Mn4Al6WO16 (I-4, #82) by PBE+U -> volume 14 Å³/atom
CaSrSn2Se6 (P4/mmm, #123) by SevenNet-l3i5 (machine-learned potential) -> volume 29 Å³/atom
Ni3SnPbS2 (R-3m) by r²SCAN -> density of states within about 0.2 eV of the Fermi level 0.509 states/eV per atom
YScGa4N6 (Cm, #8), biaxially strained by -2.4% in the (001) plane by MACE-MPA-0 (machine-learned potential) -> energy relative to the unstrained cell 12.72 meV/atom, mean in-plane stress, positive in tension -6.937 GPa
Sr3Fe2O5Br2 (I4/mmm) by LDA -> volume 15 Å³/atom; vs experimental value: volume 16.56 Å³/atom (diffraction)
InGa2N3 (I-4m2, #119), uniaxially strained by -2% along [001] by PET-OMat-S (machine-learned potential) -> lowest optical phonon at the zone centre (negative if imaginary) 126.3 cm⁻¹
Ta6V3Fe3B2 (Imm2, #44) by PBE -> net magnetic moment 0.1 μB/atom
MoSiC2 (P3m1, #156) by PW91 -> density of states within about 0.2 eV of the Fermi level 0.463 states/eV per atom
HfV2MoN4 (P2/m), -2.4% biaxial strain in the (001) plane by PBE -> longest distance from V to its first shell of neighbours 2.179 Å, strain normal to the (001) plane 1.149 %
Sc3NTe3 (P-62m, #189) by PET-OMat-S (machine-learned potential) -> shear modulus (Hill average) 16.26 GPa, Young's modulus (Hill average) 43.65 GPa, elastic constant C11 80.82 GPa, elastic constant C12 31.60 GPa, elastic constant C13 20.29 GPa, elastic constant C33 110.0 GPa
CdFeSeTe (Pmmm, #47), lattice fixed to that of CdFeSTe by PBEsol -> net magnetic moment 0.0 μB/atom
ScCl3 (P63/m, #176) by WC (remark: doubtful: it includes the strain energy of another functional's geometry) -> formation energy -2.1 eV/atom; vs experimental value: ScCl3 (R-3): formation enthalpy -925 kJ/mol, or -2.4 eV/atom (298 K)
WMo4S10 (Cm), +3% biaxial strain in the (100) plane, other dimensions held by GFN1-xTB (tight binding) -> calculated band gap 0.9 eV; vs experimental value: Mo0.8W0.2S2 (alloy): optical gap 1.82 eV (band-gap emission energy, mechanically exfoliated monolayer, photoluminescence)
LiScAs2O7 (C2, #5) by GW (G₀W₀@PBEsol) -> calculated smallest direct gap 5.948 eV
Mo3NbC3Si (Immm) by LAK -> density of states within about 0.2 eV of the Fermi level 0.640 states/eV per atom
AlB2P3 (P-3m1, #164) by PBE+D3(BJ) -> density of states within about 0.4 eV of the Fermi level 0.238 states/eV per atom
Li2TaNbO6 (R3), +1.5% biaxial strain in the (10-10) plane by HSE06@PBE -> calculated band gap 6.0 eV
InGaSe2, sheet, +0.75% biaxial strain in its plane by r²SCAN (remark: doubtful) -> electron affinity 4.4 eV
SnGe2Te3 (P4/mmm, #123) by PBEsol -> volume 28 Å³/atom
h-BN, uniaxially strained by +1% along [1-100] by GFN1-xTB (tight binding) -> calculated band gap 3.3 eV; vs experimental value: unstrained BN (hexagonal, P63/mmc): band gap 6.4 eV (approximate)
Pt4GeV (P-6m2), -2.4% biaxial strain in the (0001) plane by LAK (remark: doubtful: the average over energy may be far from the value at the Fermi level itself, and can even change the other way) -> density of states within about 0.2 eV of the Fermi level 0.762 states/eV per atom
HgMgSe2 (P3m1) by r²SCAN -> lattice constant a 4.294 Å, lattice constant c 27.99 Å, density 5.688 g/cm³, mean distance to the nearest neighbour 2.615 Å, shortest distance from Hg to another atom 2.659 Å
GeTiO3 (P4mm, #99) by PBE -> volume 13 Å³/atom
GeZnO2 (P4mm, #99) by LDA -> volume 14 Å³/atom
2H-ZnS, biaxially strained by -1% in the (0001) plane by PET-MAD-S 1.6 (machine-learned potential) -> energy relative to the unstrained cell 1.856 meV/atom, mean in-plane stress, positive in tension -1.537 GPa
Cd2Zn3S4Se (R3m) by PBE -> calculated smallest direct gap 0.853 eV
ZrHfO4 (P-4m2), +2% biaxial strain in the (001) plane by PET-OMat-S (machine-learned potential) -> energy relative to the unstrained cell 15.13 meV/atom, mean in-plane stress, positive in tension 10.25 GPa
MgGePBi (R3m) by PBE (remark: doubtful) -> density of states within about 0.2 eV of the Fermi level 0.368 states/eV per atom
Pb3SnHf2O9 (P4/mmm, #123) by AM05 -> hole mass (harmonic mean over directions) 1.691 m_e
GeSi5C6 (P31m) by PBEsol (remark: without LO-TO splitting) -> highest zone-center phonon frequency 839 cm-1
C5Si (P3m1), -1.5% biaxial strain in the (0001) plane by r²SCAN -> mean electron effective mass 0.41 m_e
CoAl2 (P-3m1, #164), under 2 GPa pressure by MACE-MPA-0 (machine-learned potential) (remark: without LO-TO splitting) -> highest zone-center phonon frequency 317 cm-1